[r²SCAN] La₂NPSe₄ (P2₁/c): magnetic moment = 0.00 μB per atom
[r²SCAN] Al₂Fe₂Si₃ (I4/mmm): computed band gap = 0.00 eV
[r²SCAN+U] CuO₃Os (R3̄c): magnetisation = 0.00 T
[PBEsol] Ti2MnZnGa4 (P4/mmm): bulk modulus = 122 GPa
[r²SCAN+rVV10] Cu₇P (Fm3̄m), without spin polarization: computed band gap = 0.00 eV
[r²SCAN] (011) CoSi surface (Pnma): surface energy = 2.11 J/m²
[HSE06] HfO2 (Pca21): computed band gap = 6.08 eV; vs observed: HfO2 (phase not stated): band gap = 5.65 eV (300 K)
[r²SCAN+DMFT at 600 K with a fixed double counting, paramagnetic] CoNi3 (P63/mmc), double counting: fixed, bands: r2scan, kelvin: 600: paramagnet's gap by DMFT = 0.0 eV
[r²SCAN] BaIn₄La (Pmma): formation energy = -0.62 eV per atom
[r²SCAN] InSc₂ (P6₃/mmc) (remark: the magnetic order is undecided): magnetic moment = 0.31 μB per atom
[r²SCAN+rVV10] HfLaO₆Sb (R3̄m): computed band gap = 3.97 eV
[r²SCAN+rVV10] AlCu (P3̄m1), without spin polarization: volume = 14.1 Å³ per atom; vs observed: AlCu (C2/m): volume = 14.03 Å³/atom (diffraction)
[r²SCAN] (112) AgBiF₄ surface (I4₁/amd): ionization energy = 6.47 eV
[HSE06] AlSi4C4N (P3m1): computed least direct gap = 3.83 eV
[r²SCAN] Sc2O3 (Immm): density = 3.65 g/cm³, cohesive energy = 7.10 eV/atom; vs observed: Sc2O3 (Ia-3): cohesive energy = 7.07 eV per atom (heats of formation); Sc2O3 (cubic, Ia-3): density = 3.864 g/cm³ (298 K)
[r²SCAN] CoCuSe₂ (P4̄2m): magnetic moment = 0.00 μB per atom
[r²SCAN] MgMoO₄ (F4̄3m): density = 1.97 g/cm³, energy above competing phases = 69 meV/atom, cohesive energy = 5.54 eV/atom
[r²SCAN] HfMgO₆ScTi (R3): bulk modulus = 177 GPa
[r²SCAN] HfTa2W3 (R3m): shear modulus = 104 GPa, Young's modulus = 271 GPa
[r²SCAN] O₅RhTiY (Pbam): formation energy = -2.78 eV per atom
[r²SCAN+rVV10] BiRhRuO6 (P1): density = 8.06 g/cm³, energy above competing phases = 66 meV/atom, cohesive energy = 4.68 eV/atom, states at Fermi level = 0.15 per eV per atom
[r²SCAN] LiYO2 (Pnma): density = 4.29 g/cm³, cohesive energy = 6.02 eV/atom; vs observed: LiYO2 (phase not stated): density = 4.12 g/cm³
[r²SCAN] BeNOSc (Pca2₁): magnetic moment = 0.00 μB per atom
[HSE06] AgNa₇Pd₄SeTe₇ (Cm): computed band gap = 0.79 eV